crystal, symmetry, case, functional, remark, result, experiment
alpha-quartz SiO2, P3121, "(0001) surface, 7.3 Å film", SevenNet-0 (machine-learned potential), -, specific surface energy 2.21 J m⁻², "SiO2 (quartz, P3121): mean surface energy = 0.78 J/m² (powder)"
LiAg, -, "film, in (001) orientation,, ~9 Å thick, outermost Ag replaced by Cd", GGA-PBE, doubtful, density of states within about 0.2 eV of the Fermi energy 0.504 states/eV per atom, -
CSi2, No. 12, -, GGA-PBE, -, cell parameter a 11.28 Å; b-axis length 3.233 Å; cell length c 4.891 Å; crystallographic density D_x 2.817 g/cm^3; average nearest-neighbour interatomic distance 1.818 Å; conventional unit cell angle β 115.7 degrees, -
InAlPAs, No. 160, "(11-20) face, 6.2-Å-thick slab", HSE, -, calculated band gap 1.11 eV, -
Sb4S4BrI3, No. 6, "point defect V_S⁰ (site 1 of 4), 24-atom supercell, referenced to the pure elements", PBE+D3(BJ), -, E_f 1.61 eV, -
BN, -, "film, in (110) orientation,, ~8 Å thick, outermost B replaced by In", DFT-LDA, -, WF 4.23 eV, -
ordered Ge0.5Si0.5C, No. 160, -, HSE06@PBE, -, calculated band gap 2.28 eV, -
Bi2O2Se, No. 139, -, GGA-PBE, -, cell parameter a 3.922 Å; cell length c 12.39 Å, "a = 3.88, c = 12.16 Å (tetragonal layered)"
ordered In0.5Ga0.5As, No. 31, "(100) face, 8.3-Å-thick slab", LAK, -, electron affinity (EA) 3.68 eV, -
AgAl, No. 187, "(11-20) face, 8.8-Å-thick slab", WC, doubtful, density of states within about 0.2 eV of the Fermi energy 0.408 states/eV per atom, -
ZnS, No. 8, "point defect P_S (site 4 of 5), 1 out of 15", PET-OMat-S (machine-learned potential), -, substitutional energy 2.10 eV, -
tetragonal AgGaS2, -, "(110) face, 14.0-Å-thick slab", GGA-PBEsol, -, calculated band gap 1.50 eV, bulk AgGaS2 (I-42d): band gap = 2.58 eV
NbWSe2Te2, No. 187, "point defect V_W⁰, 24-atom supercell, referenced to the pure elements", r²SCAN, doubtful: it includes the strain energy of another functional's geometry, E_f 2.35 eV, -
LiSb, No. 123, "point defect H_i⁰, in the lithium-rich limit, using a cell of 32 atoms", TPSS, doubtful: it includes the strain energy of another functional's geometry, E_f 0.93 eV, -
rutile VO2, P42/mnm, "(100) surface, 13.7 Å film", r²SCAN, -, density of states within about 0.2 eV of the Fermi energy 0.364 states/eV per atom; electron spin polarization in an energy window around E_F 100 %; max. atomic spin moment m_s 1.059 Bohr magnetons, -
CdSnF6, No. 148, -, r²SCAN, doubtful, cell parameter a 5.236 Å; cell length c 14.97 Å, "a = 5.37, c = 14.47 Å (diffraction)"
LaSO, No. 64, "(110) face, 8.0-Å-thick slab", revTPSS, -, calculated band gap 2.16 eV, "LaSO (Cmce): optical gap = 2.56 eV (the onset of absorption within the sulphur pairs, at an unstated temperature, by diffuse reflectance, on a powder)"
CrMnTe2, R3m, "(11-20) surface, 6.6 Å film", GGA-PBE, -, magnetization M 2.08 Bohr magnetons per atom, -
MgTaNbO6, No. 113, "(100) face, 4.7-Å-thick slab", HSE06@PBE, -, electron affinity (EA) 4.13 eV, -
MoRuP, No. 157, -, GGA-PBE, -, cell parameter a 6.063 Å; cell length c 3.879 Å, -
InI, No. 63, "(100) face, 9.5-Å-thick slab", GGA-PBEsol, -, electron affinity (EA) 3.66 eV, -
ordered Al0.25Ga0.75P, No. 215, -, GGA-PBE, -, crystallographic density D_x 3.584 g/cm^3; average nearest-neighbour interatomic distance 2.381 Å; cell parameter a 5.505 Å; mean Ga–neighbor distance (4 nearest neighbors) 2.385 Å; mean Al–neighbor distance (4 nearest neighbors) 2.378 Å, -
ordered Ga0.5Al0.5As, No. 5, "(100) face, 14.2-Å-thick slab", DFT-LDA, doubtful: it includes the strain energy of another functional's geometry, specific surface energy 0.86 J m⁻², -
TiS, P63/mmc, "(10-10) surface, 11.0 Å film", DFT-LDA, -, density of states within about 0.2 eV of the Fermi energy 0.819 states/eV per atom, -
Si3CGe2, P3m1, "neutral Ge vacancy (site 2 of 2), 24-atom cell", GFN1-xTB (tight binding), -, density of states within about 0.4 eV of the Fermi energy 0.303 states/eV per atom, -
B3N2P, No. 44, -, HSE06@PBE, -, calculated E_g (direct) 1.439 eV, -
1T-SnSe2, -, "freestanding sheet, number of layers: 1", DFT-LDA, -, valence band maximum below the vacuum level 6.13 eV, -
hcp Cd, -, "point defect Ga_Cd, 1 out of 36", GGA-PBEsol, -, density of states within about 0.4 eV of the Fermi energy 0.247 states/eV per atom, -
LuGaO3, R3c, "(11-20) surface, 5.4 Å film", GGA-PBE, -, calculated E_g (direct) 2.533 eV, -
MoReS4, C2/m, "sheet, 2 layers", rev-vdW-DF2, -, WF 4.64 eV, -
PdNiSi2, No. 31, "(100) face, 6.8-Å-thick slab", GGA-PBEsol, -, specific surface energy 1.80 J m⁻², -
MnP-type PdSi, Pnma, "(010) surface, 6.9 Å film", DFT-LDA, doubtful, density of states within about 0.2 eV of the Fermi energy 0.391 states/eV per atom, -